First-principles data

- cubic AlSb (No. 216): r²SCAN+D3(BJ)-ATM+SOC cell volume per atom 29.1 Å³ per atom [observed: volume = 28.86 Å³/atom (diffraction)]
- B2 NiAl (Pm-3m), -1.5% biaxial strain in the (001) plane: MACE-MPA-0 (machine-learned potential) (remark: without LO-TO splitting) maximum zone-center phonon frequency (no LO-TO splitting) 282 cm-1
- monoclinic CuInO (No. 15), at 8 GPa: r2SCAN a-axis lattice constant 6.618 Å, cell length b 5.756 Å, unit cell dimension c 10.66 Å, mass per unit volume 6.859 g/cm^3, mean distance to the closest neighbouring atom 1.978 Å, minimum first-shell distance around In 2.249 Å
- rhombohedral ordered Al<sub>1.5</sub>Ga<sub>0.5</sub>O<sub>3</sub> (No. 146), +2% biaxial strain in the (0001) plane: PET-OMat-S (machine-learned potential) cell volume per atom 9.3 Å³ per atom
- diamond (C), +3.6% biaxial strain in the (001) plane, other dimensions held: SCC-DFTB (tight binding) E(ε) − E(0) 56.75 meV/atom, average in-plane normal stress (+ tensile, − compressive) 40.88 GPa
- orthorhombic MnO<sub>3</sub>RbSr (No. 64): PBE+U ΔH<sub>f</sub> -2.22 eV/atom
- alpha-quartz O<sub>2</sub>Si (No. 154): r2SCAN (remark: doubtful: it includes the strain energy of another functional's geometry) total energy with respect to the Cmcm structure -25.61 meV/atom
- orthorhombic AuGe<sub>2</sub>Zn (No. 31): PBE mass per unit volume 8.964 g/cm^3, mean distance to the closest neighbouring atom 2.667 Å, a-axis lattice constant 4.015 Å, cell length b 6.465 Å, unit cell dimension c 5.818 Å, average distance from the Zn site to its 10 nearest neighbors 2.896 Å
- tetragonal Ag<sub>2</sub>CaHfSn<sub>4</sub> (No. 123), -1.5% uniaxial strain along [110]: PBEsol avg. transverse strain ε<sub>T</sub> 0.410 %
- AlN (F-43m), +2% biaxial strain in the (111) plane: PBEsol calculated band-gap energy 3.01 eV [observed: unstrained AlN (zincblende, F-43m): band gap = 5.34 eV]
- ScInN2 (P4/mmm): GW (G₀W₀@PBE) calculated minimum direct band gap 1.125 eV
- NaBrF (I4/mmm), at 4.5 GPa: PBE calculated band-gap energy 0.54 eV
- monoclinic ordered Ge<sub>0.5</sub>Si<sub>2.5</sub>N<sub>4</sub> (No. 6), -2% uniaxial strain along [100]: PET-OMat-S (machine-learned potential) E(ε) − E(0) 3.863 meV/atom, uniaxial stress (+ tensile, − compressive) -5.546 GPa
- rhombohedral BiGe<sub>2</sub>SbTe<sub>5</sub> (No. 160): rev-vdW-DF2 cell volume per atom 31.3 Å³ per atom
- trigonal N<sub>2</sub>NbV (No. 164), on the lattice of VMoN2: PBEsol electronic density of states near the Fermi level (within about 0.2 eV) 0.422 states/eV per atom, average v<sub>F</sub> 2.890 10⁵ m/s
- orthorhombic BiBr<sub>2</sub>Cr<sub>2</sub>I (No. 25): LDA (remark: without LO-TO splitting) maximum zone-center phonon frequency (no LO-TO splitting) 262 cm-1